Calculations on CdPbSSe (R3m) (+1.6% biaxial strain in the (0001) plane, other dimensions held) with HSE06 yield a calculated smallest direct gap of 1.363 eV.
With PBE, we obtain for PdPt2 (P-3m1) a calculated band gap of 0.0 eV.
With RPBE, we obtain for zinc-blende GaAs (F-43m) a mean atomic volume of 25 Å³/atom. As measured, it has a volume of 22.59 Å³/atom (diffraction).
With MACE-MPA-0 (machine-learned potential), we obtain for In2GeHfO7 (Cm) a formation energy per atom of -2.2 eV per atom.
With r²SCAN, we obtain for B4N3P (Cm) (+1.2% [010]/[100] shear strain) a mean distance to the closest neighbouring atom of 1.628 Å, a shortest B–neighbor distance in the first coordination shell of 1.580 Å and a largest B–ligand distance in the first coordination shell of 1.796 Å.
Calculations on As2Ga2InSb (P3m1) with r²SCAN yield a bulk modulus of 59 GPa.
With PBE+U, we obtain for Eu2AgGe3 (Fddd) an a of 8.764 Å, a lattice constant b of 15.21 Å and a unit cell dimension c of 18.12 Å. As measured, Eu2AgGe3 (Fddd) has a = 8.707, b = 15.011, c = 17.761 Å (single crystal, single-crystal X-ray diffraction, on the paper's own axes).
With PBEsol+D3(BJ), we obtain for 4H-silicon carbide (P63mc) a mean atomic volume of 10 Å³/atom. Measurements on SiC (R3m) find a volume of 10.33 Å³/atom (diffraction).
Calculations on BST50 (Cm) ((001) plane strained biaxially by +3%) with HSE06 yield a calculated smallest direct gap of 4.326 eV. As measured, BaSrTi2O6 (alloy, Pm-3m) has a smallest direct gap of 3.96 eV (film, optical transmittance).
Calculations on O18Pb2SrV6 (R3m) with PBE+U yield a magnetic moment per atom of 0.0 μ_B/atom.
With r²SCAN, we obtain for tin dioxide (P3121) a total energy with respect to the P6222 structure of -87.87 meV atom⁻¹.
With PBE+D3, we obtain for diphosphorus triselenide (R-3m) a formation energy per atom of 0.0 eV per atom.
With optB88-vdW, we obtain for GePt2SiTi2 (R3m) (remark: doubtful: it includes the strain energy of another functional's geometry) a formation energy per atom of -0.9 eV per atom.
Calculations on indium monosulfide (C2/m) (in the InSe lattice) with LDA yield a calculated band gap of 0.9 eV. Measurements on unstrained InS (orthorhombic, Pnnm) find a band gap of 2.11 eV (single crystal, 10 K, optical absorption).
Calculations on FeNaNb2O6 (P4/mmm) with PBE yield a formation energy per atom of -2.0 eV per atom.
With SevenNet-l3i5 (machine-learned potential), we obtain for B2 MnPt (Pm-3m) (remark: not the ground state) a formation energy per atom of -0.4 eV per atom.
Calculations on S2Se2SnTi (P2/m) (in the TiPtS2Se2 lattice) with LDA yield a near-Fermi-level density of states (DOS, window half-width ≈ 0.2 eV) of 0.244 states/eV per atom.
With revPBE, we obtain for CoPt3Cu2 (P3m1) (-4.5% biaxial strain in the (11-20) plane) a near-Fermi-level density of states (DOS, window half-width ≈ 0.2 eV) of 0.767 states/eV per atom, a spin polarization near the Fermi level of -38.62 % and a largest local magnetic moment (spin contribution) of 1.818 Bohr magnetons.
With MACE-MPA-0 (machine-learned potential), we obtain for BaHf2O6Sr (P4/mmm) a mean atomic volume of 15 Å³/atom.
Calculations on O4TiW (Pmn21) ((001) plane strained biaxially by +1%) with r²SCAN yield a near-Fermi-level density of states (DOS, window half-width ≈ 0.4 eV) of 0.417 states/eV per atom, an energy difference ΔE with respect to the unstrained lattice of 1.812 meV atom⁻¹ and a mean in-plane stress σ_∥ (positive = tensile) of 2.854 GPa.
With PBE, we obtain for MnRbTe2 (I-4m2) ((100) plane strained biaxially by +3%) a calculated band gap of 0.0 eV.
Calculations on AsFe6Ge (R-3m) with PBE (remark: doubtful: it includes the strain energy of another functional's geometry) yield a formation energy per atom of 0.0 eV per atom.
Calculations on AlGa6InN8 (Pm) ((010) plane strained biaxially by +0.5%) with PBEsol yield a mean atomic volume of 12 Å³/atom.
Calculations on AlGaInP3 (Cm) with PBE yield a calculated band gap of 1.1 eV.
With optB88-vdW, we obtain for rock-salt zirconium nitride (Fm-3m) a mean atomic volume of 12 Å³/atom. In the lab, ZrN (Fm-3m) shows a volume of 11.99 Å³/atom (diffraction).
With LDA, we obtain for AsB2Ga2N3 (Pmm2) (P = 3 GPa) a mean atomic volume of 13 Å³/atom.
Calculations on Co6NbW (P-6m2) (FM state) with PBE yield an a of 5.130 Å, a unit cell dimension c of 4.120 Å, a theoretical density of 11.15 g/cm³ and a mean distance to the closest neighbouring atom of 2.489 Å.
With PBEsol, we obtain for Ba2O6ScTa (Pmm2) ((010) plane strained biaxially by -2%) (remark: without LO-TO splitting) a highest Γ-point phonon frequency of 723 1/cm.
With PET-MAD-S 1.6 (machine-learned potential), we obtain for Cu3PSb (Pmm2) (remark: doubtful: it relaxed to a cell whose proportions differ from the given one's by over 8%) a formation energy per atom of 0.1 eV per atom.
Calculations on Ga2BP3 (Imm2) (+1.5% biaxial strain in the (001) plane) with PBEsol+D3(BJ) yield a calculated smallest direct gap of 1.063 eV.
Calculations on GeO8SiW2 (P-4m2) with PBEsol (remark: doubtful) yield a near-Fermi-level density of states (DOS, window half-width ≈ 0.4 eV) of 0.458 states/eV per atom.
With PBEsol, we obtain for As6Ga5In (R3) (in the InGa5P6 lattice) a calculated smallest direct gap of 0.771 eV.